Computed values

- ordered Cd0.25Mg0.25Zn0.5Te (I-4): GW (G₀W₀@PBEsol) calculated smallest direct gap 2.249 eV
- ordered In0.5Al0.5N (P3m1): hybrid DFT (HSE06) calculated smallest direct gap 2.090 eV; vs measured: In0.5Al0.5N (alloy, wurtzite, P63mc): optical gap = 2.56 eV (film, sputtered on sapphire, degenerate n-type 10^20-10^21 cm-3, Burstein-Moss shifted)
- SrZnOTe (P63mc): GW (G₀W₀@r²SCAN) calculated smallest direct gap 3.260 eV
- Na2AgNbO4 (I-42m): DD-RSH-CAM calculated smallest direct gap 5.809 eV
- BeZnS2 (R3m), (0001) plane strained biaxially by +1.6%, remaining dimensions unchanged: DFT (PBEsol) calculated smallest direct gap 3.107 eV
- SrCdO2 (R-3m), lattice parameters set to SrCaO2 values: PBEsol+D3(BJ) calculated smallest direct gap 1.947 eV
- ScCu2GaO4 (P-3m1): hybrid DFT (HSE06) calculated smallest direct gap 3.657 eV
- wurtzite BeTe: DFT (r2SCAN) calculated smallest direct gap 3.202 eV; vs measured: BeTe (zinc blende, F-43m): smallest direct gap = 4.1 eV (300 K, optical reflection)
- ordered PbSbO2Br0.5Cl0.5 (Amm2), +1.6% [001] uniaxial strain: DFT (PBEsol) calculated smallest direct gap 1.900 eV
- TiF2 (R3m): r²SCAN+rVV10 calculated smallest direct gap 1.546 eV
- ordered FrTlI1.5Br0.5 (Pm), +2% [001] uniaxial strain: hybrid DFT (HSE06) calculated smallest direct gap 3.870 eV
- BaCaSn (P4/nmm): LDA (VWN) (remark: doubtful: the gap is so narrow that the bands may be crossed or inverted) calculated smallest direct gap 0.144 eV
- K2Tl3InCl6 (C2), on the lattice of K2Tl3InBr6: hybrid DFT (HSE06) calculated smallest direct gap 3.806 eV
- Rb2Pt3Se4 (Fmmm): hybrid DFT (HSE06) calculated smallest direct gap 2.198 eV, m_h* (harmonic average over directions) 0.843 m_0
- Be2SSe (I-42d), +0.8% uniaxial strain along [100]: hybrid DFT (HSE06) calculated smallest direct gap 3.683 eV
- stannite Cu2ZnGeSe4, (001) plane strained biaxially by +2%, remaining dimensions unchanged: hybrid DFT (HSE06) calculated smallest direct gap 0.766 eV, strain energy 7.424 meV/atom, mean in-plane stress (negative in compression) 2.619 GPa; vs measured: unstrained Cu2ZnGeSe4 (I-4): band gap = 1.38 eV (powder, diffuse reflectance)
- ordered Cd0.25Zn0.75S0.75Te0.25 (P3m1), P = 0.5 GPa: hybrid DFT (HSE06) calculated smallest direct gap 1.139 eV
- ordered Hg0.25Zn0.75Se0.25Te0.75 (R3m), lattice parameters set to HgZn3STe3 values: hybrid DFT (HSE06) calculated smallest direct gap 0.762 eV
- RbIrS2 (R-3m): DFT (PBEsol) calculated smallest direct gap 1.326 eV
- chalcopyrite-type ZnGeP2, (001) plane strained biaxially by -1.5%, remaining dimensions unchanged: DFT (r2SCAN) calculated smallest direct gap 1.681 eV; vs measured: unstrained ZnGeP2 (I-42d): smallest direct gap = 2.39 eV (300 K, reflectance spectra)
- GeSb2Se4 (R-3m), -1.5% [0001] uniaxial strain: hybrid DFT (HSE06) calculated smallest direct gap 0.320 eV
- Cs2LiYI6 (Fm-3m): hybrid DFT (HSE06) calculated smallest direct gap 4.049 eV
- zincblende MgTe, ε_biax = +1.6% in the (001) plane: hybrid DFT (HSE06) calculated smallest direct gap 3.141 eV; vs measured: unstrained MgTe (F-43m): band gap = 3.6 eV
- Cu2CdGeSeTe3 (Cm): hybrid DFT (HSE06) calculated smallest direct gap 0.720 eV